Simulation summary

compound & space group & system & experimental value & theory & remark & result \\
\hline
In3Ga2P4Sb & P1 & neutral Ga-on-In antisite (site 1 of 3), 40-atom cell, from the pure elements & - & mBEEF & doubtful: it includes the strain energy of another functional's geometry & energy of formation -0.15 eV \\
Ta$_4$CuGa & P4/mcc & W-for-Ta substitution, substitution level 1/16 & - & DFT (r2SCAN) & - & substitution energy E$_{sub}$ 0.60 eV \\
Ta$_4$CoP & I422 & Te-for-P substitution, substitution level 1/4 & - & DFT (r2SCAN) & - & length of lattice vector a 6.185 angstrom; cell length c 4.959 angstrom; average distance from the dopant site to its 10 nearest neighbors 2.699 angstrom; relative variation of the volume per atom 3.007 % \\
MgNbFeNi & F$\bar{4}$3m & - & - & DFT (PBEsol) & - & volume per atom 13.4 Å³ per atom \\
Rh$_5$Pt$_2$ & I4/mmm & neutral Rh monovacancy (site 2 of 3), calculated in a cell of 35 atoms & - & HSE12s & - & density of electronic states g(E) within roughly 0.4 eV on either side of the Fermi level 0.917 states/eV per atom \\
zinc cyanamide (ZnCN$_2$) & R$\bar{3}$m & - & - & PET-MAD-S 1.6+D3(BJ) (machine-learned potential) & - & bulk modulus K 122 GPa \\
Hf2S3Te & Pm & sheet, 2 layers & - & HSE06+D3 & - & calculated smallest direct gap 0.636 eV \\
Cd$_3$Zn$_4$O$_7$ & Cm & neutral Cd monovacancy (site 1 of 3), calculated in a cell of 28 atoms & - & hybrid DFT (HSE06) & doubtful & calculated max. energy gap near E$_F$ 0.543 eV \\
ScOBr & Pmmn & sheet, 2 layers & - & HSE06+D3(BJ) & - & conduction-band effective mass 1.05 m_0 \\
Fe13Ga3 & Amm2 & Cd substituting for Ga (next to 12 Fe and 2 Ga), 1 in 6 & - & SOGGA & - & density of electronic states g(E) within roughly 0.4 eV on either side of the Fermi level 0.813 states/eV per atom; spin polarisation in the vicinity of the Fermi level -28.97 %; total magnetization of the cell 61.56 μ_B; maximum site-projected spin moment 2.515 μ_B \\
Au$_{13}$Cu$_3$ & Amm2 & neutral Au monovacancy (site 5 of 7), 32-atom simulation cell, Au-rich chemical potentials & - & optB88-vdW & doubtful: it includes the strain energy of another functional's geometry & energy of formation 0.49 eV \\
HfSnO$_4$ & - & (001) slab, ~10 Å thick, indexed on the ordered crystal's axes, outermost O replaced by S & - & GAM & - & ionization potential 6.72 eV \\
Fr$_2$Na$_3$Br$_5$ & C2/m & (010) surface, thickness t = 4.7 Å & - & DFT (r2SCAN) & - & EA 1.12 eV \\
BaAu$_2$SiSe$_4$ & I222 & - & - & hybrid DFT (HSE06) & - & length of lattice vector a 6.602 angstrom; b 8.189 angstrom; cell length c 8.330 angstrom; crystal density 6.454 g/cm^3; mean nearest-neighbour distance 2.470 angstrom; separation of the closest pair of atoms 2.296 angstrom \\
Rb$_2$CdSe$_2$O$_6$ & R$\bar{3}$m & S-for-O substitution, substitution level 1/24 & undoped Rb2CdSe2O6 (R-3m): band gap 4.75 eV (powder, UV-vis diffuse reflectance) & hybrid DFT (HSE06) & - & calculated max. energy gap near E$_F$ 4.937 eV; calculated HOMO-LUMO energy gap ΔE$_{HL}$ 4.937 eV \\
Ge2SeTe & P21/m & - & - & rev-vdW-DF2 & - & volume per atom 25.6 Å³ per atom \\